DFT results

GaPbTlF₆ (P312) | r²SCAN | V/N: 18.8 Å³ per atom
Pu₃PaLi₃S₈ (R-3m) | r²SCAN | V/N: 23.2 Å³ per atom
Zr4GeC2 (Cmcm) | r²SCAN | V/N: 16.4 Å³ per atom
GaMgCa₄ (C2/c) | r²SCAN | V/N: 34.1 Å³ per atom
Rb₂TeF₇ (C2/c) | r²SCAN | V/N: 17.1 Å³ per atom
MoRb₂F₇ (Pmn2₁) | r2SCAN+U | V/N: 18.2 Å³ per atom
Ca2Au3Al5 (Cmc21) | r²SCAN | V/N: 19.2 Å³ per atom
NdFe4P12 (Im-3) | r²SCAN | V/N: 13.9 Å³ per atom; vs experiment: volume = 14.00 Å³/atom (diffraction)
Zn₄Cu₃PdLa₂ (P-4m2) | r²SCAN | V/N: 18.4 Å³ per atom
Ti3AuGa2 (P4/mmm) | r²SCAN | V/N: 15.9 Å³ per atom
Ru₇La₂B₈ (P4₂/m) | r²SCAN | V/N: 12.4 Å³ per atom
Al₄Rh₂LaCa (Amm2) | r²SCAN | V/N: 20.1 Å³ per atom